[HSE06] spinel CdIn2O4, single point on the r2SCAN geometry: calculated bandgap energy = 2.53 eV
[r2SCAN+rVV10] C15 TaV2 (space group Fd-3m): cohesion energy = 6.19 eV per atom
[LAK] W: stiffness matrix element C33 = 536 GPa, stiffness matrix element C44 = 154 GPa, stiffness matrix element C66 = 154 GPa [measured: C44 152 GPa (single crystal, 298 K)]
[optB88-vdW] BaV2O6·H2O (space group P212121): bulk modulus B = 36 GPa
[r2SCAN] L21 Co2TiSi: volume = 11.7 Å3/atom
[PBE+D3] MgO: volume = 9.3 Å3/atom [measured: volume 9.34 Å³/atom (300 K, diffraction)]
[optB88-vdW] cubic perovskite EuTiO3 (remark: in its own antiferromagnetic order): net magnetization = 0.00 μB/atom [measured: EuTiO3 (perovskite, slightly tetragonal at low temperature, I4/mcm): saturation moment per atom 1.346 μB (powder, SQUID magnetometry)]
[revPBE] BGO (Bi4Ge3O12): electronic part of the relative permittivity (εel) = 4.40 [measured: electronic permittivity 4.33 (at room temperature, by infrared reflectivity, on a single crystal)]